First-principles data

Task: estimate the LDA result for Cu2ScAlO4 [P-3m1, trigonal].
Answer: calculated band gap 1.77 eV

Task: estimate the r²SCAN+rVV10 result for indium monobromide [Cmcm, orthorhombic] (on the lattice of InI).
Answer: calculated band gap 1.90 eV
In the lab, unstrained InBr (Cmcm) shows a band gap of 2.13 eV (single crystal, 2 K, wavelength-modulated absorption).

Task: estimate the PBEsol result for a 2D form of Sc2SeTe2 (remark: doubtful).
Answer: ionization potential 5.26 eV

Q: What does r²SCAN give for Hf6TaNbC8 [C2/m, monoclinic] (-4.5% biaxial strain in the (001) plane, other dimensions held)?
A: The density of states within about 0.4 eV of the Fermi level is 0.198 states/eV per atom and the mean in-plane stress, positive in tension is -37.43 GPa.

Task: estimate the PBEsol result for AlGaPAs [Pmc21, orthorhombic].
Answer: lattice constant a 3.923 Å, lattice constant b 6.790 Å, lattice constant c 6.458 Å, density 3.912 g/cm³, mean distance to the nearest neighbour 2.386 Å and shortest distance from As to its first shell of neighbours 2.438 Å

Q: What does MACE-MPA-0 (machine-learned potential) give for Co2PBr [P-6m2, hexagonal]?
A: The lowest optical phonon at the zone centre (negative if imaginary) is 57.81 cm⁻¹.

Q: What does TASK give for PbSnS2 [R-3m, rhombohedral]?
A: The calculated smallest direct gap is 0.653 eV.

Q: What does SCAN give for ReW2O9 [P-3m1, trigonal] (-2% uniaxial strain along [11-20])?
A: The density of states within about 0.4 eV of the Fermi level is 0.140 states/eV per atom, the energy relative to the unstrained cell is 4.330 meV/atom and the uniaxial stress, positive in tension is -4.936 GPa.